Computed values

compound & symmetry & case & theory & result & experiment \\
\hline
(10$\bar{1}$3) DyAl$_2$Ge$_2$ surface & No. 164 & - & r²SCAN & specific surface energy 0.77 J/m2 & - \\
Sr$_3$Ga$_2$P$_4$ & No. 15 & - & r2SCAN+U & cell volume per atom 25.0 Å³ per atom & - \\
CaGa2O4 & P21/c & - & r²SCAN & cell volume per atom 13.2 Å³ per atom & volume = 13.29 Å³/atom (diffraction) \\
(0 0 1) ScTe$_5$ surface & No. 2 & - & r²SCAN & specific surface energy 0.16 J/m2 & - \\
Ni$_8$Rh$_3$ & No. 12 & - & r²SCAN & rigidity modulus 106 GPa; E 274 GPa & - \\
MgNi$_2$F$_6$ & No. 162 & - & r2SCAN+U & phonon mean free path at 50% cumulative lattice thermal conductivity at room temperature (BTE, r2SCAN+U) 23.0 nm; four-phonon contribution to the total scattering rate of heat-carrying phonons at room temperature (BTE, r2SCAN+U) 6.0 % & - \\
Sr$_3$Ge$_2$O$_7$ & No. 139 & - & phonons at Γ and the response to a field (r2SCAN+rVV10) & static relative permittivity supplied to AMSET 16.2; effective polar-mode energy E$_{po}$ 71 meV & - \\
Ca$_{10}$V$_6$O$_{25}$ & No. 174 & - & HSE06 & calculated VBM–CBM gap 3.78 eV & - \\
CaBi$_2$ & No. 63 & - & r2SCAN+rVV10 & theoretical density 8.30 g/cc; E$_{hull}$ (compound itself excluded from the hull) -15 meV atom⁻¹; cohesion energy 3.08 eV/atom; density of states at the Fermi level 0.29 per eV per atom & - \\
MgZn$_2$Se$_3$ & No. 36 & temperature: 900, bands: hse06, carriers: electrons, doping: 19 & AMSET without the carriers' screening of phonons (r2SCAN's bands fitted to HSE06's, with spin-orbit coupling) & AMSET-calculated electron mobility μ$_e$ at 900 K 60 cm2/V·s; AMSET electron mobility along the second-best axis at 900 K 57 cm2/V·s; relative contribution of polar optical phonons to electron scattering in the pure crystal at 900 K 96 %; Fröhlich scattering rate for electrons in the pristine material at 900 K 150.7 per ps; μ$_e$ (n = 10¹⁹ cm⁻³, 900 K, AMSET) 51 cm2/V·s; electron conductivity σ$_n$ at 900 K (10¹⁹ electrons/cm³, AMSET) 81 S/cm & - \\
BaGaGe & P63/mmc & - & r²SCAN & cell volume per atom 27.9 Å³ per atom & - \\
tin(II) telluride & No. 62 & - & r2SCAN+rVV10 & cell volume per atom 32.2 Å³ per atom & SnTe (Fm-3m): volume = 31.45 Å³/atom (diffraction) \\
(0 0 1) Ti$_6$ON$_2$ surface & No. 58 & - & r²SCAN & specific surface energy 2.57 J/m2 & - \\
Sc$_4$GaS$_3$ & No. 194 & - & r²SCAN & theoretical density 3.87 g/cc; E$_{hull}$ (compound itself excluded from the hull) 53 meV atom⁻¹; cohesion energy 5.20 eV/atom; density of states at the Fermi level 0.49 per eV per atom & - \\
CaPdP2O7 & Imma & - & r²SCAN & theoretical density 3.85 g/cc; E$_{hull}$ (compound itself excluded from the hull) -13 meV atom⁻¹; cohesion energy 5.33 eV/atom & - \\
Sr$_4$GeN$_4$ & No. 15 & - & r2SCAN+rVV10 & enthalpy of formation -0.83 eV/atom & - \\
Ba$_3$Pd$_4$As$_4$ & No. 12 & - & GGA-PBEsol & ρ(300 K) 116.9 μΩ·cm & - \\
Ca$_3$MoO$_6$ & No. 36 & - & r²SCAN & rigidity modulus 27 GPa; E 70 GPa & - \\
Sr$_5$Nb$_5$O$_{17}$ & No. 58 & - & r2SCAN, with independent particles & film k at 365 nm 0.02; index of refraction of the film at 365 nm 2.37 & - \\
Sc3TlO & Pm-3m & - & r2SCAN+rVV10 & rigidity modulus 71 GPa; E 176 GPa & - \\
Hf$_5$Ge$_3$ & No. 193 & - & Ziman's formula (on r2SCAN's electron-phonon coupling, with PBEsol's spin-orbit correction) & d ln ρ$_e$-ph/dT at room temperature (r2SCAN, SOC-corrected where applicable) 0.354 % per K & - \\
InAlP$_2$ & No. 115 & - & r²SCAN & theoretical density 3.68 g/cc; E$_{hull}$ (compound itself excluded from the hull) 14 meV atom⁻¹; cohesion energy 3.74 eV/atom & - \\
TiWB & Cmcm & - & r²SCAN & theoretical density 10.95 g/cc; E$_{hull}$ (compound itself excluded from the hull) 7 meV atom⁻¹; cohesion energy 6.89 eV/atom; density of states at the Fermi level 0.45 per eV per atom & - \\
CuMgGaSe$_3$ & No. 8 & - & r2SCAN+rVV10 & bulk elastic modulus 63 GPa & - \\